MnB2 (P6/mmm)
functional: PBEsol
remark: not the ground state; without LO-TO splitting
maximum zone-center phonon frequency (no LO-TO splitting): 898 cm^-1

rock-salt InN (Fm-3m), -0.75% uniaxial strain parallel to [001]
functional: LDA
remark: without LO-TO splitting
maximum zone-center phonon frequency (no LO-TO splitting): 308 cm^-1
observed: InN (F-43m): highest zone-centre phonon = 457 cm⁻¹ (film, Raman scattering)

ScInAl2N4 (Pm)
functional: PET-OMat-S (machine-learned potential)
remark: without LO-TO splitting
maximum zone-center phonon frequency (no LO-TO splitting): 690 cm^-1

hunchunite (Au2Pb), biaxially strained by +2% in the (001) plane, cell otherwise fixed
functional: EAM (force field)
remark: without LO-TO splitting
maximum zone-center phonon frequency (no LO-TO splitting): 110 cm^-1

Na2PO8I (P3)
functional: SevenNet-0 (machine-learned potential)
remark: without LO-TO splitting
maximum zone-center phonon frequency (no LO-TO splitting): 979 cm^-1

Fe3Zn (Pm-3m)
functional: PBEsol
remark: without LO-TO splitting
maximum zone-center phonon frequency (no LO-TO splitting): 306 cm^-1

MoNbN2 (P321)
functional: MACE-MPA-0 (machine-learned potential)
remark: without LO-TO splitting
maximum zone-center phonon frequency (no LO-TO splitting): 538 cm^-1

SnGeSi4 (P3m1), -1.5% uniaxial strain parallel to [1-100]
functional: LDA
remark: without LO-TO splitting
maximum zone-center phonon frequency (no LO-TO splitting): 478 cm^-1

Ti3VO8 (P-4m2)
functional: PET-OMat-S (machine-learned potential)
remark: without LO-TO splitting
maximum zone-center phonon frequency (no LO-TO splitting): 613 cm^-1

CrBO3 (R-3c)
functional: MACE-MPA-0 (machine-learned potential)
remark: without LO-TO splitting
maximum zone-center phonon frequency (no LO-TO splitting): 1148 cm^-1

La4Y2O9 (R3)
functional: r²SCAN
remark: without LO-TO splitting
maximum zone-center phonon frequency (no LO-TO splitting): 547 cm^-1

Ag2PdSn (P4/nmm)
functional: PET-OMat-S (machine-learned potential)
remark: without LO-TO splitting
maximum zone-center phonon frequency (no LO-TO splitting): 156 cm^-1

Ti6GaAlC2 (P4/mmm)
functional: MACE-MPA-0 (machine-learned potential)
remark: without LO-TO splitting
maximum zone-center phonon frequency (no LO-TO splitting): 603 cm^-1

WC-type NbN, -1% uniaxial strain parallel to [0001]
functional: MACE-MPA-0 (machine-learned potential)
remark: without LO-TO splitting
maximum zone-center phonon frequency (no LO-TO splitting): 552 cm^-1

ScIn2AlN4 (P-42m)
functional: PBE
remark: without LO-TO splitting
maximum zone-center phonon frequency (no LO-TO splitting): 630 cm^-1

ZnSiBi2 (P4/mmm)
functional: PBEsol
remark: without LO-TO splitting
maximum zone-center phonon frequency (no LO-TO splitting): 130 cm^-1

Sn2GeSe6 (P-31m), external pressure of 4.5 GPa
functional: PBE+D3(BJ)
remark: without LO-TO splitting
maximum zone-center phonon frequency (no LO-TO splitting): 251 cm^-1

InAlSb2 (R3m), shear strain of +4.5% between the [11-20] and [0001] directions
functional: PBE+D3
remark: without LO-TO splitting
maximum zone-center phonon frequency (no LO-TO splitting): 307 cm^-1

Pb3Hg3S3TeSe2 (P31m)
functional: PET-OMAD-S (machine-learned potential)
remark: without LO-TO splitting
maximum zone-center phonon frequency (no LO-TO splitting): 283 cm^-1

Na2O (Pn-3m), fixed Ag2O cell
functional: LDA+U
remark: without LO-TO splitting
maximum zone-center phonon frequency (no LO-TO splitting): 614 cm^-1

chalcopyrite LiAlTe2
functional: PET-OMat-S+D3(BJ) (machine-learned potential)
remark: without LO-TO splitting
maximum zone-center phonon frequency (no LO-TO splitting): 357 cm^-1

Sc2GaAlO6 (R3)
functional: PBE
remark: without LO-TO splitting
maximum zone-center phonon frequency (no LO-TO splitting): 648 cm^-1

SnSi3 (P-4m2)
functional: PBEsol
remark: without LO-TO splitting
maximum zone-center phonon frequency (no LO-TO splitting): 455 cm^-1

NaAgO (I4/mmm)
functional: PBE
remark: without LO-TO splitting
maximum zone-center phonon frequency (no LO-TO splitting): 482 cm^-1

Mn7Co (Pmmm)
functional: PET-OMat-S (machine-learned potential)
remark: without LO-TO splitting
maximum zone-center phonon frequency (no LO-TO splitting): 268 cm^-1

AlBN2 (P3m1), biaxially strained by +4.5% in the (0001) plane, cell otherwise fixed
functional: PBEsol
remark: without LO-TO splitting
maximum zone-center phonon frequency (no LO-TO splitting): 987 cm^-1

wurtzite CdS (P63mc), +2.4% equibiaxial strain in (0001)
functional: PBEsol
remark: without LO-TO splitting
maximum zone-center phonon frequency (no LO-TO splitting): 286 cm^-1
observed: CdS (F-43m): highest zone-centre phonon = 246 cm⁻¹ (film, 4.1 nm, 100 K, in situ resonant Raman)

Mo3Ni2Al4 (C222)
functional: SevenNet-l3i5 (machine-learned potential)
remark: without LO-TO splitting
maximum zone-center phonon frequency (no LO-TO splitting): 324 cm^-1

PtRuNi2Si4 (Pm)
functional: PET-OMat-S (machine-learned potential)
remark: without LO-TO splitting
maximum zone-center phonon frequency (no LO-TO splitting): 424 cm^-1

MgHgZn4S6 (R3m)
functional: PET-OMat-S (machine-learned potential)
remark: without LO-TO splitting
maximum zone-center phonon frequency (no LO-TO splitting): 377 cm^-1

Zn5S2SeTe2 (R3m)
functional: MACE-MPA-0 (machine-learned potential)
remark: without LO-TO splitting
maximum zone-center phonon frequency (no LO-TO splitting): 291 cm^-1

YNbO4 (P-4m2)
functional: SevenNet-0+D3(BJ) (machine-learned potential)
remark: without LO-TO splitting
maximum zone-center phonon frequency (no LO-TO splitting): 652 cm^-1
observed: YNbO4 (M fergusonite (monoclinic), C2/c): highest zone-centre phonon = 832 cm⁻¹ (Raman-active modes only, Raman spectroscopy)